Calculated properties

Fe2PtPd3Ni2 (Pmm2)
functional: DFT-PBEsol
atomic volume: 13.0 Å^3/atom

orthorhombic NiCo₁₁Mo₂Ta₂ (Amm2), ε_biax = -0.75% in the (001) plane
functional: EAM (force field)
atomic volume: 12.1 Å^3/atom

bcc bismuth
functional: SCAN
atomic volume: 30.3 Å^3/atom
expt.: Bi (R-3m): volume = 35.07 Å³/atom (78 K, diffraction)

tetragonal InBSb₂ (P4̄m2)
functional: DFT-PBEsol
atomic volume: 25.4 Å^3/atom

cubic LaGeAlTiO₆ (F4̄3m)
functional: SevenNet-0 (machine-learned potential)
atomic volume: 11.3 Å^3/atom

orthorhombic Cd₂CuAuSi₂ (F222)
functional: MACE-MPA-0 (machine-learned potential)
atomic volume: 17.9 Å^3/atom

trigonal Cu₃MoTi₂ (P3m1), pressurized to 15 GPa
functional: DFT (r2SCAN)
atomic volume: 12.9 Å^3/atom

cubic silver oxide (Fm3̄m)
functional: MACE-MPA-0 (machine-learned potential)
atomic volume: 15.9 Å^3/atom
expt.: Ag2O (Pn-3m): volume = 17.98 Å³/atom (diffraction)

hexagonal PbHgTi₄C₂ (P6̄m2), ε_biax = +0.5% in the (112̄0) plane
functional: DFT-PBEsol
atomic volume: 14.9 Å^3/atom

tetragonal BiLiMg (P4/nmm)
functional: PET-OMat-S (machine-learned potential)
atomic volume: 23.5 Å^3/atom

tsumoite (bismuth monotelluride)
functional: PBE+D3(BJ)
atomic volume: 33.5 Å^3/atom
expt.: volume = 33.94 Å³/atom (diffraction)

orthorhombic WVN₂ (Imm2), -3% strain applied along the [100] axis
functional: DFT-PBE
atomic volume: 9.4 Å^3/atom